NiPdIn2 (P4/mmm), on the lattice of Mg2PdNi / vdW-DF2 (remark: doubtful: it relaxed to a cell whose proportions differ from the given one's by over 8%) / magnetization M 0.00 μ_B/atom
B5N2P2Sb (R3m) / PBEsol / E_form 0.11 eV atom⁻¹
CaLa2Zn3 (P4/mmm) / SevenNet-0 (machine-learned potential) / wavenumber of the lowest-lying optical phonon at the Brillouin zone centre (negative if imaginary) 44.91 cm⁻¹
Sc4Ba3O9 (R-3) / HSE06 (remark: doubtful: the cell's symmetry or starting geometry may have kept it from a lower structure) / computed energy band gap 4.97 eV
Rh3CuAl2 (P4/mmm) / HSEsol+SOC / atomic volume 12.7 Å³/atom
CuRb2KO2 (I4/mmm) / SevenNet-l3i5 (machine-learned potential) (remark: without LO-TO splitting) / top zone-centre optical mode 616 cm⁻¹
CdMg3O4 (P-6m2) / RPA@r2SCAN / E_form -2.47 eV atom⁻¹
Ti2MoNi (Fm-3m), on the lattice of Ti2MoAl / HSE06 / electronic DOS in a window of about ±0.2 eV centered on the Fermi energy 0.344 states/eV per atom / maximum atom-resolved spin moment 0.005 μB
Nb2Mg3O8 (C2/m), -1.5% uniaxial strain along [001] / MACE-MPA-0 (machine-learned potential) / wavenumber of the lowest-lying optical phonon at the Brillouin zone centre (negative if imaginary) 113.9 cm⁻¹
B20 AlPd, +2% biaxial strain in the (001) plane, other dimensions held / optB88-vdW / electronic DOS in a window of about ±0.2 eV centered on the Fermi energy 0.284 states/eV per atom / ΔE vs. the undeformed cell 11.50 meV/atom / mean in-plane stress σ∥ (positive = tensile) 5.860 GPa
Pb3SnS3Se (Pmmm) / HSE06 / atomic volume 26.8 Å³/atom
AgGaS2 (P3m1) / PET-MAD-S 1.6 (machine-learned potential) / atomic volume 18.9 Å³/atom; vs experimental value: AgGaS2 (I-42d): volume = 21.30 Å³/atom (diffraction)
Ni2PdPtSi2 (P4mm), +1.6% uniaxial strain along [001] / HSE06 / electronic DOS in a window of about ±0.2 eV centered on the Fermi energy 0.109 states/eV per atom / ΔE vs. the undeformed cell 2.620 meV/atom / axial stress under uniaxial loading (tensile positive) 4.313 GPa
CsK2F3 (P-3m1) / r²SCAN / E_form -2.89 eV atom⁻¹
CdHf5 (P4/mmm) / PBEsol / electronic DOS in a window of about ±0.4 eV centered on the Fermi energy 1.089 states/eV per atom / max. Γ phonon freq. (computed cell) 147.4 cm⁻¹
CuBS2 (I-42d) / r2SCAN+D3(BJ)-ATM (remark: without LO-TO splitting) / top zone-centre optical mode 661 cm⁻¹